Simulation summary

compound & symmetry & case & method & remark & result & measured \\
\hline
tetragonal zircon BiVO$_{4}$ & I4$_{1}$/amd & - & HSE06 & - & Young's modulus in HSE06 106 GPa; shear modulus in HSE06 39 GPa; bulk modulus 122 GPa & BiVO4 (C2/c): bulk modulus = 150 GPa \\
Pd9 Si2 & Pnma & - & r2SCAN & - & volume 14.6 Å³/atom & - \\
O4 Sn1 Ti1 & Cmmm & - & AFQMC on the volume (with the RPA's size correction) & - & bulk modulus by AFQMC 219.6 GPa; volume by AFQMC 11.16 Å³ per atom; correction by AFQMC to the volume -0.8 % & - \\
Cd1 Cr2 S3 Se1 & Imm2 & - & r2SCAN & - & bulk modulus 84 GPa & - \\
Hf2 Mo1 O6 & P$\bar{1}$ & - & r2SCAN+U & - & energy of formation -3.21 eV/atom & - \\
Mg4 S1 Se3 & R3m & - & r2SCAN & - & net moment 0.00 μB/atom & - \\
Ge1 Ir2 Y2(101) surface & C2/c & - & r2SCAN & - & work function 3.63 eV & - \\
Rb2Te2 & Pbam & (010) surface & r2SCAN+rVV10 & - & surface energy 0.24 J/m2 & - \\
chalcopyrite ZnGeSb$_{2}$(102) surface & - & - & r2SCAN & - & surface energy 0.61 J/m2 & - \\
pseudobrookite CoTi$_{2}$O$_{5}$ & - & - & r2SCAN+U & - & largest atomic moment 2.54 μB; magnetisation 0.00 T; lead of parallel spins over the best other order -12 meV per magnetic atom & - \\
Ca2 Nd1 O6 Ru1 & Pc & - & r2SCAN+rVV10 & 4f moments left out & largest atomic moment 1.60 μB; magnetisation 0.00 T; lead of parallel spins over the best other order -16 meV per magnetic atom & - \\
quadruple perovskite LaMn$_{3}$Cr$_{4}$O$_{12}$ & - & - & the RPA on the spins' coupling (on r2SCAN+U's orbitals) & - & lead of parallel spins by the RPA -8 meV per magnetic atom & - \\
K1 Rb1 S1 & Pnma & - & derived from AFQMC on cohesion (with the RPA's size correction) & - & correlation contribution to the cohesive energy 1.04 eV per atom & - \\
Cs2As3 & Fmmm & - & HSE06 & - & calculated least direct gap 1.00 eV; calculated band gap with spin-orbit coupling 0.95 eV & - \\
MnGaF5 & C2/c & - & derived from the RPA on the spins' coupling (on r2SCAN+U's orbitals) & too small to rank the orders & lead of the best antiparallel order over parallel spins by the RPA 2 meV per magnetic atom & - \\
Ca2ZnN2 & I4/mmm & - & diffusion Monte Carlo on cohesion (with LDA's fixed nodes, against r2SCAN) & - & correction by diffusion Monte Carlo to the cohesive energy -0.39 eV per atom & - \\
perovskite CaRhO$_{3}$ & - & - & r2SCAN & - & energy of formation -1.89 eV/atom & - \\
triclinic Mg$_{2}$B$_{2}$O$_{5}$ & - & - & r2SCAN & - & volume 9.5 Å³/atom & volume = 9.57 Å³/atom (diffraction) \\
Ga1 In1 Mg1 Te4 & I$\bar{4}$ & - & r2SCAN+rVV10 & - & energy of formation -0.59 eV/atom & - \\
Ca1 Ge1 & Cmcm & - & r2SCAN & - & volume 24.6 Å³/atom & - \\
Mg1 Na4 Se6 Si2(001) surface & C2 & - & r2SCAN & - & surface energy 0.42 J/m2 & - \\
Mn2 Nb1 S6 & C2/m & - & r2SCAN & - & mean voltage with Li down to 0.05 V 1.58 V; capacity for Li down to 0.05 V 814 mAh/g; change of volume with Li down to 0.05 V 78 % & - \\
Ag2 Cu1 S4 Sb1 & I$\bar{4}$2m & - & r2SCAN & - & calculated band gap 0.00 eV & - \\
Ba1 Ga1 N7 O2 Si5(101) surface & P1 & - & r2SCAN & - & surface energy 2.01 J/m2 & - \\
BaCa2O3 & P-3m1 & - & HSE06 with spin-orbit coupling & - & calculated band gap 3.84 eV & - \\
Ba3 Sn2 & P4/mbm & - & r2SCAN & - & energy of formation -0.71 eV/atom & - \\
Hf1 Sb1 Te1 & Immm & - & r2SCAN & - & density 9.31 g/cm³; energy above competing phases -2 meV/atom; cohesive energy 4.46 eV/atom; states at Fermi level 0.16 per eV per atom & - \\
BiScTe3 & R3m & (0001) surface & r2SCAN+rVV10 & - & surface energy 0.23 J/m2 & - \\
Co1 Ta1 Te2 & P2$_{1}$/c & - & r2SCAN+rVV10 & - & energy of formation -0.30 eV/atom & - \\
Ba1 Bi1 In2 & Cmcm & - & r2SCAN+rVV10 & - & calculated band gap 0.00 eV & - \\
Mg1 Na1 Sb1 & P4/nmm & - & diffusion Monte Carlo on cohesion (with LDA's fixed nodes, against r2SCAN) & - & correction by diffusion Monte Carlo to the cohesive energy -0.06 eV per atom & - \\
monoclinic ZnMoO$_{4}$ & - & - & r2SCAN & - & shear modulus 38 GPa; Young's modulus 104 GPa & - \\